First-principles data

Within r2SCAN, LuPo (lutetium polonide) (P6_3/mmc) is found to have a formation energy from the elements of -0.84 eV atom⁻¹.
BaCuPS4 (I-4) (+3% equibiaxial strain in (001)) was studied in HSE06, where its calculated VBM–CBM gap equals 3.41 eV.
An atomically thin sheet of BiSbSe3 was studied in HSE06@PBE, where its electron affinity χ equals 4.70 eV.
Within r2SCAN, Ga5Al2As5Sb2 (R3m) (uniaxial strain ε = +4.5% along [0001]) is found to have a volume of 25.3 A^3/atom.
RhMnNi2Se8 (C2/m) (at a pressure of 4 GPa) was studied in HSE06 (remark: not the ground state), where its electronic DOS in a window of about ±0.4 eV centered on the Fermi energy equals 0.255 states/eV per atom, its electron spin polarization in an energy window around E_F equals 35.14 % and its highest spin moment of any atom equals 3.613 μ_B.
Within PBEsol, Hf3PtS4Te4 (R3m) is found to have a volume of 25.5 A^3/atom.
δ-gallium monoselenide (P6_3mc) (uniaxial strain ε = -2.4% along [1-100]) was studied in HSE06+D3, where its calculated VBM–CBM gap equals 2.01 eV. Measurements on GaSe (P63mc) find a band gap of 2.3 eV (film, 3 layers, 77 K, scanning tunnelling spectroscopy).
Sc3SiS2 (Immm) (+1% biaxial strain in (001), no Poisson relaxation) was studied in PET-OMat-S (machine-learned potential), where its strain energy E_s equals 2.513 meV per atom and its mean in-plane stress σ_∥ (positive = tensile) equals 2.080 GPa.
Within PBEsol, GaB4AsSb4 (Cm) (-1.2% equibiaxial strain in (001)) is found to have an electronic DOS in a window of about ±0.2 eV centered on the Fermi energy of 0.075 states/eV per atom, a strain energy E_s of 3.450 meV per atom and a mean in-plane stress σ_∥ (positive = tensile) of -2.310 GPa.
Hf2FeN (R-3m) was studied in r2SCAN, where its calculated VBM–CBM gap equals 0.00 eV.
MnSnCl6 (P312) (on the lattice of MgSnCl6) was studied in HSE06, where its magnetic moment equals 0.62 μB per atom.
Within vdW-DF2, RbScGaF7 (Imma) (remark: doubtful: it includes the strain energy of another functional's geometry) is found to have a total energy with respect to the Amm2-ordered phase of -6.235 meV per atom.
Within OFR2, Co2Pt4AuCu (P4mm) is found to have a magnetic moment of 0.61 μB per atom.
Within rVV10, C5H3ClN2O2 (P1) (at 4 GPa) is found to have a lowest zone-centre optic mode frequency (negative when imaginary) of 82.04 1/cm.
Ba3SrNi4O8 (Imm2) (uniaxial strain ε = -0.5% along [001]) was studied in r2SCAN, where its lattice parameter a equals 5.681 Å, its unit-cell edge length b equals 9.494 Å, its lattice parameter c equals 9.047 Å, its mass density equals 5.870 g/cm³, its average nearest-neighbor distance ⟨d_NN⟩ equals 2.073 Å and its shortest O nearest-neighbour distance equals 1.875 Å.
Within OFR2, WTi3O8 (Immm) (remark: doubtful: the average over energy may be far from the value at the Fermi level itself, and can even change the other way) is found to have an electronic DOS in a window of about ±0.4 eV centered on the Fermi energy of 0.454 states/eV per atom.
Within r2SCAN, MgHf2Pt4Zn (R-3m) (+2.4% uniaxial strain along [0001]) is found to have an average strain perpendicular to the loading direction of -0.883 %.
Within PBEsol, MgHgS2 (P3m1) is found to have a calculated VBM–CBM gap of 0.74 eV.
La3Cd4 (Immm) was studied in HSE06, where its formation energy from the elements equals -0.36 eV atom⁻¹.
Within SevenNet-0 (machine-learned potential), InAlO3 (Pm-3m) is found to have a lowest zone-centre optic mode frequency (negative when imaginary) of -128.4 1/cm.
BiNS2F6 (Cmmm) (shear strain of +2.25% between the [100] and [010] directions) was studied in HSE06+D3 (remark: doubtful), where its orientationally averaged effective hole mass (harmonic average) equals 1.490 m0.
Within HSE06, Fe6PtPdAg2 (P4mm) is found to have an electronic DOS in a window of about ±0.2 eV centered on the Fermi energy of 0.393 states/eV per atom, an electron spin polarization in an energy window around E_F of -44.63 % and a highest spin moment of any atom of 3.448 μ_B.
Within optB88-vdW, Y2SnC (P6_3/mmc) (uniaxial strain ε = -3.6% along [11-20]) is found to have an electronic DOS in a window of about ±0.2 eV centered on the Fermi energy of 0.392 states/eV per atom.
Within MACE-MPA-0 (machine-learned potential), Ta4VFe3 (I4/mmm) is found to have a volume of 14.7 A^3/atom.